{"formula": "wurtzite HgSe (11-20) surface", "case": "film thickness 6.5 Å", "xc": "PBEsol", "avg. NN distance r_NN [Å]": 2.605, "film thickness t from the outermost nuclear positions [Å]": 4.649, "minimum nearest-neighbour distance [Å]": 2.576}
{"formula": "hexagonal close-packed Ru", "case": "neutral ruthenium self-interstitial, 36-atom supercell", "xc": "PBEsol", "electronic DOS in a window of about ±0.4 eV centered on the Fermi energy [states/eV per atom]": 0.825}
{"formula": "SnGeSTe", "sg": "R3m", "case": "neutral S-on-Te antisite, 28-atom cell, from the pure elements", "xc": "RPBE", "remark": "doubtful: it includes the strain energy of another functional's geometry", "E_f [eV]": -0.4}
{"formula": "Hf4ZrN5 (010) surface", "sg": "Immm", "case": "film thickness 9.1 Å", "xc": "r2SCAN", "vacuum work function [eV]": 2.1}
{"formula": "AgSe (110) surface", "sg": "F-43m", "case": "film thickness 10.5 Å", "xc": "r2SCAN+D3(BJ)", "surface formation energy [J m-2]": 0.5}
{"formula": "Ge2SbAlSe5", "sg": "P3m1", "case": "2D form, thickness 1 layer", "xc": "rev-vdW-DF2", "remark": "doubtful", "electron affinity [eV]": 5.1}
{"formula": "Ge5C (11-20) surface", "sg": "P3m1", "case": "film thickness 5.7 Å", "xc": "LDA", "vacuum work function [eV]": 4.9}
{"formula": "orthorhombic perovskite LaScO3", "xc": "r2SCAN+D3(BJ)", "E_f [eV/atom]": -3.9}
{"formula": "Pb2SSe (110) surface", "sg": "P4/mmm", "case": "film thickness 6.0 Å", "xc": "PET-OMAD-S (machine-learned potential)", "surface formation energy [J m-2]": 0.2}
{"formula": "BN", "case": "(10-10) surface slab, around 9 angstroms thick, outermost boron swapped out for aluminum", "xc": "PBEsol", "avg. NN distance r_NN [Å]": 1.569, "geometric thickness (center to center of the outermost atoms) [Å]": 7.997, "distance from a substituted site to the nearest host atom in the film [Å]": 1.800}
{"formula": "NaYS2", "sg": "R-3m", "expt.": "NaYS2 (R-3m): band gap 4.01 eV (doped, band edge in photoluminescence excitation)", "xc": "HSE06@PBE", "theoretical band gap [eV]": 3.4}
{"formula": "GaP", "sg": "R3m", "case": "zinc atom occupying a gallium lattice site, 1-in-16 doping, with +1.6% equibiaxial strain parallel to (111)", "expt.": "undoped GaP (sphalerite, F-43m): band gap 2.24 eV (298 K)", "xc": "PBE", "theoretical widest DOS gap near the Fermi level E_F [eV]": 1.159, "theoretical energy separation between the highest filled and lowest empty states [eV]": 0.000}
{"formula": "CdZnTe2 (11-20) surface", "sg": "R3m", "case": "film thickness 6.8 Å", "xc": "HSE06@PBE", "theoretical band gap [eV]": 2.3}
{"formula": "inverse spinel MgGa2O4", "sg": "Imma", "xc": "PBE0@PBE", "theoretical widest DOS gap near the Fermi level E_F [eV]": 5.157, "theoretical energy separation between the highest filled and lowest empty states [eV]": 5.157}
{"formula": "PbSe", "sg": "Cmcm", "case": "2D form, 4-layer stack", "xc": "rev-vdW-DF2", "avg. NN distance r_NN [Å]": 2.838, "geometric thickness (center to center of the outermost atoms) [Å]": 20.82, "mean interlayer spacing ⟨d⟩ [Å]": 5.991}
{"formula": "RuO2", "sg": "P42/mnm", "case": "W substituting for Ru, 1 in 8", "xc": "r2SCAN", "electronic DOS in a window of about ±0.4 eV centered on the Fermi energy [states/eV per atom]": 0.553}